DFT results

Calculations on K2NaGeOF5 in I4mm (+1.5% biaxial strain in the (110) plane) with GGA-PBEsol yield a calculated smallest direct gap of 3.295 eV. With HSE, we obtain for tetragonal ordered MgS<sub>0.8</sub>Te<sub>0.2</sub> in I-4, No. 82 a calculated smallest direct gap of 3.889 eV and a median energy of the optical transitions of 7.351 eV. With HSE06+D3, we obtain for trigonal Ga<sub>3</sub>Se<sub>2</sub>S in P3m1, No. 156 (+1.5% equibiaxial strain in (0001), other strain components zero) a calculated smallest direct gap of 1.657 eV, a hole mass (harmonic mean over directions) of 0.449 m_e, an energy relative to the unstrained cell of 3.811 meV/atom and a mean in-plane stress, positive in tension of 1.883 GPa. With r²SCANh, we obtain for monoclinic ordered Hf<sub>0.25</sub>Zr<sub>0.75</sub>Se<sub>3</sub> in Cm, No. 8 a calculated smallest direct gap of 1.504 eV. As measured, unstrained ScVO4 (I41/amd) has an optical gap of 3.49 eV (77 K, lowest band of the luminescence excitation spectrum). With r²SCANh, we obtain for zircon-type scandium vanadate (uniaxially strained by -3.6% along [001]) a calculated smallest direct gap of 4.093 eV and a median energy of the optical transitions of 7.998 eV. Calculations on cubic pyrochlore calcium pyrotantalate (uniaxially strained by +1% along [110]) with HSE yield a calculated smallest direct gap of 3.752 eV, an energy relative to the unstrained cell of 0.984 meV/atom and a uniaxial stress, positive in tension of 2.673 GPa. Calculations on orthorhombic bromine in Cmce, No. 64 (at a pressure of 1 GPa) with r²SCANh yield a calculated smallest direct gap of 2.660 eV. Calculations on tetragonal Ca<sub>4</sub>BiSe<sub>2</sub>Cl in I4/mmm, No. 139 with HSE yield a calculated smallest direct gap of 1.965 eV, a shear modulus (Hill average) of 26.89 GPa, a Young's modulus (Hill average) of 66.07 GPa, an elastic constant C11 of 94.60 GPa, an elastic constant C12 of 16.63 GPa and an elastic constant C13 of 17.02 GPa. Calculations on trigonal In<sub>4</sub>Ga<sub>2</sub>Se<sub>5</sub>S in P3m1, No. 156 (uniaxially strained by +1.2% along [1-100]) with HSE06+D3 yield a calculated smallest direct gap of 1.246 eV, a hole mass (harmonic mean over directions) of 0.313 m_e, an energy relative to the unstrained cell of 0.517 meV/atom and a uniaxial stress, positive in tension of 0.757 GPa. With r²SCANh, we obtain for rhombohedral Cd<sub>2</sub>Zn<sub>3</sub>Se<sub>3</sub>Te<sub>2</sub> in R3m, No. 160 a calculated smallest direct gap of 0.914 eV. Calculations on Bi6O8Te in R-3 with GW (G0W0@HSE06) yield a calculated smallest direct gap of 3.069 eV and a median energy of the optical transitions of 5.848 eV. With HSE06+D3, we obtain for Ti₂I₅Br in #38 ((001) in-plane biaxial strain of +3%, no out-of-plane cell relaxation) a calculated smallest direct gap of 1.617 eV and a mean in-plane stress, positive in tension of 0.992 GPa. With HSE, we obtain for cubic Cs<sub>2</sub>KRhCl<sub>6</sub> in Fm-3m, No. 225 a calculated smallest direct gap of 3.448 eV and a median energy of the optical transitions of 11.36 eV. With SCAN+rVV10, we obtain for trigonal GeSb<sub>4</sub>STe<sub>6</sub> in P-3m1, No. 164 (remark: doubtful: the gap is so narrow that the bands may be crossed or inverted) a calculated smallest direct gap of 0.200 eV. With GGA-PBEsol, we obtain for trigonal ScGaAlN<sub>3</sub> in P3m1, No. 156 (shear strain of +5.4% between the [0001] and [11-20] directions) a calculated smallest direct gap of 1.800 eV. With LDA+U, we obtain for orthorhombic sodium hexafluorohafnate in Immm, No. 71 a calculated smallest direct gap of 6.420 eV.